HSE06 (relaxed in HSE06) predicts that amorphous InGaZnO4 with one O atom replaced by Cl (at an O site originally bonded to Ga at 1.90 Å, Zn at 2.13 Å, In at 2.18 Å, In at 2.25 Å) (remark: a learned potential made the glass; not checked against measurements; one site in one model; includes a lasting rearrangement of the glass) has an O-vacancy filling reaction energy vs. ½Cl2 (q_empty = 0, q_filled = +1, EF at CBM, favorable below zero) of -2.10 eV and an O-vacancy filling reaction energy vs. ½Cl2 (q_empty = +2, q_filled = +1, EF at CBM, favorable below zero) of -2.27 eV.
rev-vdW-DF2 gives Ir2Al9 [P21/c] a volume of 16.4 Å^3/atom. Measurements on it find a volume of 16.23 Å³/atom (diffraction).
r2SCAN gives an O atom (neighbours In at 2.06 Å (which has 5 O), In at 2.13 Å (4 O), In at 2.25 Å (6 O), In at 2.38 Å (5 O); 2.56 Å from the defect) at interstitial H (charge -1; as H on metal; nearest metals In at 1.9 Å, In at 2.0 Å, Ga at 3.2 Å, Ga at 3.3 Å and In at 3.3 Å) in amorphous In-Ga-Zn oxide (In:Ga:Zn = 2:1:1) (remark: not checked against measurements; a learned potential made the glass; usually not the lowest form at this charge; without the cell's charged background, about 0.2 eV higher per unit of positive charge; with the core hole its sign may differ) an initial-state chemical shift of the O 1s binding energy from its mean in the defect-free film of 0.04 eV and an O 1s BE shift (initial state only, same atom, defective minus pristine) of -0.37 eV.
r2SCAN+rVV10 predicts that a wurtzite AlN(0001) thin-film capacitor with its top and bottom Cu(110) electrodes shorted together (8 cation planes thick, fcc Cu strained to fit the film, abrupt single-domain model, planes counted from the interface that the polarization points away from) (remark: not checked against measurements) has a layer-resolved density of states at EF for cation layer 1 of 0.0031 per eV per cation, a layer-resolved density of states at EF for cation layer 2 of 0.00097 per eV per cation, a layer-resolved density of states at EF for cation layer 3 of 0.00010 per eV per cation, a layer-resolved density of states at EF for cation layer 4 of 1.4e-05 per eV per cation, a layer-resolved density of states at EF for cation layer 5 of 6.3e-05 per eV per cation and a layer-resolved density of states at EF for cation layer 6 of 0.00045 per eV per cation.
ωB97M-V without VV10//ωB97X-D3(BJ) predicts that gaseous B(SiH3)2 (name: bis(silyl)boron) has a total dipole moment of 0.01 D.
r2SCAN+rVV10 gives SiH2(NMe2)2 adsorbed on bare Mo(110) (coverage 0.89 per nm², intact) (remark: this method missed its lab check) an adsorption energy, negative when adsorption is favourable of -3.52 eV.
r2SCAN (VASP) gives Zr substituting for Ga at the (110) antiphase boundary in GaAs [F-43m] (after sliding sideways from the ideal structure, charge +1) a Q_Bader(Zr), site nearest the fault plane of 1.6 e, a minimum Zr–As separation for the site nearest the fault plane of 2.584 angstrom, a distance of the Zr atom from its nominal position when occupying the site nearest the fault plane of 0.96 angstrom, a net atomic charge of Zr from Bader analysis, far from the fault of 1.7 e, a distance from Zr to its nearest As neighbor in the bulk-like region far from the fault of 2.592 angstrom and an off-center displacement of Zr far from the fault of 0.01 angstrom.
HSE06 (partly with r2SCAN force constants) + T-matrix and Boltzmann transport predicts that the As_Sn defect in rutile SnO2 [P42/mnm] (charge +1, no free-carrier scattering, 1e20 defects/cm³, averaged over directions) (remark: the same calculation in r2SCAN missed its lab check on dopants that give free carriers; the defect's scattering is probably a little low) has a κ_lat(200 K) of 64.4 W/m·K, a κ_lat(400 K) of 29.9 W/m·K and a κ_lat(600 K) of 19.5 W/m·K.
ωB97M-V//ωB97X-D3(BJ) predicts that I atom loss from the rearranged gas-phase CClBrI2⁺ ion to give CClBrI⁺ (remark: not checked against measurements) has an energy change on dissociation at 0 K of 0.11 eV.
r2SCAN with HSE06 band edges predicts that the B_i defect in α-quartz SiO2 (remark: a lower state may be missing) has a 0–0 transition energy for hole capture starting from charge state -1 of 4.78 eV, a dFC (hole capture, initial charge state -1) of 1.52 eV and a PL FWHM (300 K, hole capture, initial charge -1) of 0.87 eV.
r2SCAN+rVV10 predicts that the reaction N-H* + Zr(NMe2)4 → N-Zr(NMe2)3* + HNMe2 (first ligand exchange) on β-Si3N4(0001) with 6.0 NH2 and 6.0 NH per nm² (1.50 nm² cell) has a Bader net atomic charge on the reacting H atom, transition state of 0.49 e and a Bader net atomic charge on the reacting Zr atom, transition state of 2.39 e.
HSE06 gives Mg on In's site next to a vacancy of In in bixbyite In2O3 [Ia-3] (charge -1, spin 1/2, on the In site with 6 O at a mean 2.18 Å and the In site with 6 O at a mean 2.19 Å, about C1 symmetry, nucleus: In with 6 O at 2.11 to 2.47 Å, 2.47 Å from the atom with the most spin) (remark: the isotropic part lacks core polarization) an A_iso(¹¹⁵In) of -36.9 MHz and an anisotropic ¹¹⁵In hyperfine interaction constant b (A∥ = a + 2b) of -0.42 MHz.
r2SCAN+rVV10 gives a free-standing HfO2 slab (parent phase: monoclinic P21/c, orientation: (-111), cation layers: 5) (1×2 cell, bare) (remark: not checked against measurements; the k-mesh can miss a band edge) an electron affinity from the bulk CBM, averaged over both surfaces of 2.73 eV.
LDA predicts that t-phase ZrO2 (space group P42/nmc) with 3.12 cation% Ca and 6.25 cation% Ta (stress-free, one quasi-random Zr29Ta2CaO64 cell) (remark: the same calculation in r2SCAN+rVV10 missed its lab check) has an average clamped static dielectric constant of 40.9, a lowest principal static dielectric constant at constant strain of 24.2, an intermediate principal static dielectric constant at constant strain of 46.9 and an ε_max^S (static, largest principal value) of 51.6.
PBE0-D3(BJ)//ωB97X-D3(BJ) gives electron-attachment-induced CF3 loss from gas-phase P(CF3)2 giving P(CF3)⁻ (remark: not checked against measurements) a thermochemical threshold at 0 K of 0.90 eV.
PBEsol predicts that the Al_Si defect in TiSi2 [Cmcm] (the 4c Si site whose nearest neighbor is Si at 2.51 Å) (remark: not checked against measurements) has a relative formation energy of Al (most stable site = 0) under extreme Ti-rich conditions, at which a native defect forms at no energy cost of 0.00 eV, a relative formation energy of Al (most stable site = 0) under extreme Si-rich conditions, at which a native defect forms at no energy cost of 0.00 eV and an E_f − E_f,min for Al sites at mid-range chemical potentials of 0.00 eV.